First-principles data

## Nb1 O4 Ti1, (100)-cut slab, ~10 Å slab cut parallel to the {110} planes of the tetragonal parent structure
GGA-PBE results
work function: 4.73 eV

## Nb2 Pd1 S6 (C2/m), nanosheet, number of layers: 1
DFT-LDA results
DOS within ~0.2 eV of E_F: 0.161 states/eV per atom

## cadmium indate (CdIn₂O₄) (I4₁/amd), point defect Al_In, 1-in-8 replacement
GGA-PBEsol results
remark: doubtful: it includes the strain energy of another functional's geometry
ΔE_sub: -3.15 eV

## As1 Cl1 Mg2(112̄0) slab (R3m), 4.4 Å thick film
HSE results
E_vac − E_VBM: 5.80 eV

## 4H(b)-tantalum diselenide, nanosheet, N = 2 layers
r2SCAN+D3(BJ) results
mean distance to the closest neighbouring atom: 2.593 Å
separation of the outermost nuclei along the surface normal: 9.611 Å
mean interlayer distance: 6.317 Å

## Sn3GeSi2N8 (Pm)
GGA-PBE results
mean bond length at the Sn site for 4-fold coordination: 2.033 Å

## NbVC (P3m1), (11-20) surface, 7.5 Å film
GGA-PBEsol results
work function: 3.50 eV

## K2 Pt1 S2(010) slab (Immm), 10.3 Å thick film
GGA-PBE results
E_vac − E_VBM: 3.99 eV

## zinc-blende GaP (F-43m), Si substituting for Ga, 1 in 16
GGA-PBE results
cell parameter a: 5.496 Å
avg. dopant–NN distance (4 neighbors): 2.300 Å
change in average atomic volume: -0.413 %

## niobium oxide diiodide (NbOI₂) (P1)
PBE+D3(BJ) results
cell parameter a: 3.891 Å
lattice parameter b: 7.512 Å
c-axis lattice parameter: 7.824 Å

## Au1 Ni2 Sn1(001) slab (Cmcm), 4.3 Å thick film
GGA-PBEsol results
specific surface energy: 1.23 J/m²

## RhNiAs (P4/nmm)
GGA-PBEsol results
mean atomic volume: 12.9 Å³ per atom
measured: volume = 13.05 Å³/atom (diffraction)